Simulation summary

C4H4O2 in P-1, no. 2, at 2 GPa by r2SCAN+D3(BJ) -> cell volume per atom 8.7 A^3/atom; vs expt.: C4H4O2 (P-1) at ambient pressure: volume = 10.66 Å³/atom (190 K, diffraction)
TaMo6 in Fmmm, no. 69 by HSE06 -> cell volume per atom 15.7 A^3/atom
ScInS2 in R3m, no. 160 by LAK -> cell volume per atom 24.9 A^3/atom
HfTi4MoSi4 in P4/m, +2.4% uniaxial strain along [110] by r2SCAN -> cell volume per atom 15.5 A^3/atom
Ag2SnWO6 in R3, no. 146 by CHGNet 0.3.0+D3(BJ) (machine-learned potential) -> cell volume per atom 13.7 A^3/atom
sulfur(VI) oxide in P21/c, no. 14 by PET-OMat-S+D3(BJ) (machine-learned potential) -> cell volume per atom 13.5 A^3/atom; vs expt.: volume = 13.78 Å³/atom (diffraction)
TiRhPtCu in Pmmm, no. 47, at 6 GPa by HSE06 -> cell volume per atom 13.4 A^3/atom
CsFeO2 in Fd-3m, no. 227 by r2SCAN (remark: not the ground state) -> cell volume per atom 19.9 A^3/atom
Ca2Pt2GaSn3 in Cm, no. 8 by PET-OMAD-S (machine-learned potential) -> cell volume per atom 21.4 A^3/atom
chromium(III) nitride in I4/mmm, no. 139 by GAM -> cell volume per atom 9.3 A^3/atom; vs expt.: CrN (Fm-3m): volume = 8.92 Å³/atom (diffraction)
cubic double perovskite strontium iron molybdenum oxide by PBEsol -> cell volume per atom 12.2 A^3/atom; vs expt.: Sr2FeMoO6 (I4/mmm): volume = 12.28 Å³/atom (diffraction)
Sn3Si in I-42d, no. 122 by MACE-MPA-0 (machine-learned potential) -> cell volume per atom 25.1 A^3/atom